Computed values

ThPtIn (P-62m)
functional: DFT (r2SCAN)
volume per atom: 23.3 Å3/atom

delta-lithium aluminium oxide
functional: DFT (r2SCAN)
volume per atom: 7.8 Å3/atom
experiment: LiAlO2 (P41212): volume = 10.43 Å³/atom (345 K, diffraction)

PbLa$_{2}$TeO$_{8}$ (P$\bar{1}$, #2)
functional: DFT (r2SCAN)
volume per atom: 14.4 Å3/atom

MgMoN$_{2}$ (P6$_{3}$/mmc, #194)
functional: r2SCANh
volume per atom: 9.6 Å3/atom
experiment: volume = 9.68 Å³/atom (298 K, diffraction)

V$_{5}$Si$_{12}$ (C2, #5)
functional: DFT (r2SCAN)
volume per atom: 13.5 Å3/atom

MgZn$_{5}$O$_{6}$ (Cmc2$_{1}$, #36)
functional: hybrid DFT (HSE06)
volume per atom: 11.9 Å3/atom

TaNiTe2 (Pmna)
functional: DFT (r2SCAN)
volume per atom: 23.7 Å3/atom

Ag$_{7}$V$_{8}$O$_{24}$ (P1, #1)
functional: DFT (r2SCAN)
volume per atom: 12.7 Å3/atom

Cu$_{3}$SbTe (P4/nmm, #129)
functional: DFT (r2SCAN)
volume per atom: 19.4 Å3/atom

ordered Sb$_{2}$Te$_{0.5}$Se$_{2.5}$ (Pmn2$_{1}$, #31)
functional: r2SCAN+rVV10
volume per atom: 28.6 Å3/atom

tetragonal diruthenium trisilicide
functional: DFT (r2SCAN)
volume per atom: 13.7 Å3/atom
experiment: volume = 13.47 Å³/atom (diffraction)

Ca$_{3}$MoO$_{6}$ (R$\bar{3}$, #148)
functional: DFT-PBEsol
volume per atom: 13.6 Å3/atom

rock-salt ThGe
functional: DFT (r2SCAN)
volume per atom: 28.3 Å3/atom
experiment: volume = 27.63 Å³/atom (diffraction)

RuTaO4 (I41md)
functional: DFT (r2SCAN)
volume per atom: 11.2 Å3/atom

NdScSi (I4/mmm)
functional: r2SCAN+rVV10
volume per atom: 24.3 Å3/atom

ScCu$_{4}$P$_{2}$ (P4$_{2}$/mnm, #136)
functional: DFT (r2SCAN)
volume per atom: 13.2 Å3/atom

indium monoiodide (Pnma, #62)
functional: HSE06+D3
volume per atom: 34.4 Å3/atom
experiment: InI (Cmcm): volume = 37.35 Å³/atom (diffraction)

metallic silver (C2/m, #12), ISPIN = 1
functional: r2SCAN+rVV10
volume per atom: 18.8 Å3/atom
experiment: Ag (Fm-3m): volume = 17.05 Å³/atom (293 K, diffraction)

Zn(SH)2 (Fdd2)
functional: hybrid DFT (HSE06)
volume per atom: 18.1 Å3/atom

MgHg$_{4}$SeS$_{4}$ (I$\bar{4}$, #82)
functional: r2SCAN+rVV10
volume per atom: 25.5 Å3/atom

Mg$_{2}$TiO$_{3}$ (R3m, #160)
functional: DFT (r2SCAN)
volume per atom: 9.4 Å3/atom

SnBiSbTe (R3m, #160)
functional: r2SCAN+rVV10
volume per atom: 32.6 Å3/atom

NaLuP$_{2}$S$_{6}$ (R3, #146), ISPIN = 1
functional: r2SCAN+rVV10
volume per atom: 22.8 Å3/atom
experiment: NaLuP2S6 (P-1): volume = 21.83 Å³/atom (298 K, diffraction)

ScV3O9 (C2/m)
functional: r2SCAN+U
volume per atom: 11.8 Å3/atom